Crystal	Space group	Case	Method	Remark	Mean atomic volume [Å³ per atom]	expt.
GeBi2I2	R-3m	+2.4% biaxial strain in the (0001) plane	PBE+D3(BJ)	-	34.5	-
LiBeAs	P4/nmm	+0.75% biaxial strain in the (110) plane	PBEsol+D3(BJ)	-	13.7	unstrained LiBeAs (P4/nmm): volume 14.57 Å³/atom (diffraction)
CuAgBr₂	P3m1	-	r2SCAN	-	25.9	-
CoIrNi2CuAl5	Pm	-	SevenNet-0 (machine-learned potential)	-	12.7	-
Sn₂NiCu₃Ag₂	Pm	under biaxial strain of +1.5% in the (100) plane	PBE	-	16.1	-
ordered Zr₀.₂₅Ti₀.₇₅O₂	Cm	under biaxial strain of +3% in the (010) plane	CHGNet 0.3.0 (machine-learned potential)	-	12.9	-
CdCoPb₂O₄	P4/mmm	-	PBEsol	doubtful	15.1	-
AlInPSb	R3m	-	PBEsol	-	27.0	-
spinel cobalt ferrite	-	-	PBEsol	doubtful	9.7	-
PbGe7	Pmm2	-	PET-OMat-S (machine-learned potential)	-	26.2	-
B1 yttrium antimonide	-	-	PBE	-	29.8	volume 29.28 Å³/atom (diffraction)
CoLiOSe	R3m	P = 1.5 GPa	PET-OMat-S (machine-learned potential)	-	12.3	-
In4GaAlN6	Cm	-	GFN1-xTB (tight binding)	-	15.5	-
Al₄P₂AsSb	Pmm2	uniaxially strained by -2% along [010]	PBE+D3	-	23.0	-
Sn₅Nb₆Gd	R3̄m	-	PBE+U	-	21.3	-
VGaGe₂	R3m	P = 3 GPa	LDA	-	15.4	-
ordered Al₀.₅Ga₀.₅N	Pmma	-	rev-vdW-DF2	-	15.5	-
TaNbAsSb	Imm2	-	PBE	-	19.5	-
Sn₆CuPd₅	P3̄m1	-	PBEsol	-	19.5	-
simple cubic silicon	-	P = 10 GPa	SCC-DFTB (tight binding)	-	15.9	Si (Fd-3m) at ambient pressure: volume 20.02 Å³/atom (300 K, diffraction)
Co4GeSi3	P21	+1.2% uniaxial strain along [010]	PBEsol	-	11.7	-
SnCO₄	Cc	under biaxial strain of -1% in the (001) plane	PBEsol	-	11.7	-
zinc-blende ZnS	F-43m	+0.5% uniaxial strain along [110]	PBE+D3(BJ)	-	19.5	unstrained ZnS (F-43m): volume 19.09 Å³/atom (diffraction)
CaZnPt3O8	R3m	-	PBE	-	12.8	-